DFT results

At the DFT-PBEsol level, Al2Si2O7 (P21/m, No. 11) shows an average volume per atom of 10.3 A^3/atom. At the DFT-HSE06 level, La6SbPO6 (Cm, No. 8) shows an average volume per atom of 21.3 A^3/atom. According to PET-OMat-S (machine-learned potential), NaC (Immm, No. 71) has an average volume per atom of 18.1 A^3/atom. Experimentally, it has a volume of 18.05 Å³/atom (diffraction). According to PET-OMat-S (machine-learned potential), Ta2CoB2 (Immm) has an average volume per atom of 11.1 A^3/atom.